Computed values

AgAlSSe (Cc), (010) surface, 4.2 Å film; PBE+D3(BJ); ionization energy: 6.2 eV
AlGaN<sub>2</sub>, film with its surfaces parallel to the (110) planes, approx. thickness: 8 Å, orientation: {100} (parent cubic basis); DFT-PBEsol; ionization energy: 4.4 eV
In2CS (R3m), (11-20) surface, 3.8 Å film; DFT (LDA); ionization energy: 5.4 eV
CaPb3I8 (P-3m1), sheet, 2 layers; PBE+D3(BJ); ionization energy: 6.3 eV
Al2O3, (100) film, about 12 Å thick, with In for the outermost Al; DFT-PBE; ionization energy: 6.5 eV
MgS<sub>5</sub>Zn<sub>4</sub>(100) surface (Imm2), 3.8 Å slab; DFT (LDA); ionization energy: 6.5 eV
GaO<sub>3</sub>Sc(11-20) surface (R3c), 7.7 Å slab; DFT (LDA); ionization energy: 6.9 eV
PbSSnTe(100) surface (Pmmn), 4.4 Å slab; DFT-r2SCAN; ionization energy: 4.5 eV
InGaS3 (C2/m), (001) surface, 14.0 Å film; r2SCAN+rVV10; ionization energy: 5.9 eV
wurtzite OZn(10-10) surface (P6<sub>3</sub>mc), 11.4 Å slab; DFT-HSE06; ionization energy: 6.9 eV; vs measured: ionisation energy = 8 eV ((10-10) face)
BaCuFTe(100) surface (P4/nmm), 4.3 Å slab; DFT (LDA); ionization energy: 3.7 eV
InGaSSe (R3m), sheet, 2 layers; r2SCAN+D4 (remark: doubtful); ionization energy: 6.0 eV